- face-centered cubic Sr: revPBE G (polycrystalline average) 5.34 GPa, E (polycrystalline average) 13.7 GPa, polycrystalline Poisson's ratio ν 0.282, elastic tensor component C11 13.7 GPa, elastic tensor component C12 8.9 GPa, elastic tensor component C13 8.9 GPa; vs experiment: shear modulus = 6.08 GPa (fcc, 298 K, annealed), Young's modulus = 15.7 GPa (α (A1), 298 K), Poisson's ratio = 0.28 (fcc, polycrystal), C11 = 14.7 GPa (single crystal, 298 K), C12 = 9.9 GPa (single crystal, 298 K)
- FeGeO6H6 [P1]: r²SCANh theoretical lowest direct bandgap 2.76 eV
- GdNO5H2 [P2_1]: r²SCAN0 enthalpy of formation -1.60 eV per atom
- hexagonal Laves phase Os2Y: PBE0 net magnetic moment μ 0.00 μ_B/atom
- corundum-type Nb2Mg4O9: r²SCANh cell volume per atom 10.7 Å^3/atom; vs experiment: volume = 10.79 Å³/atom (diffraction)
- LiN3 [C2/m]: r²SCAN0 cell volume per atom 10.5 Å^3/atom
- AuSc [Pm-3m]: r²SCAN cell length a 3.384 Å; vs experiment: a = 3.369 Å (experimental lattice constant quoted from earlier work)
- cuprostibite (Cu2Sb): HSE06+D3 enthalpy of formation -0.07 eV per atom; vs experiment: formation enthalpy = -11.7 kJ/mol (298 K)
- GaDy4SbS9 [Aea2]: BEEF-vdW enthalpy of formation -1.59 eV per atom
- wurtzite GaN [P63mc]: RPBE (remark: the highest of several in any direction) zone-center LO phonon frequency 682 cm⁻¹; vs experiment: zone-centre LO phonon = 92 meV, or 742 cm⁻¹
- Al2Co3Si3O12 garnet: B3LYP elastic tensor component C33 275 GPa, elastic tensor component C44 77.8 GPa, elastic tensor component C66 77.8 GPa
- KSb5S8 [Pc]: optB88-vdW cell volume per atom 26.4 Å^3/atom